Calculated properties

compound  symmetry  expt.  functional  K0 [GPa]
BaSnO3  R-3  BaSnO3 (cubic perovskite, Pm-3m): bulk modulus = 178 GPa (powder, high-pressure x-ray diffraction)  DFT (r2SCAN)  104
cubic MnSc2O4 (manganese scandium oxide)  Fd-3m, #227  -  DFT (r2SCAN)  158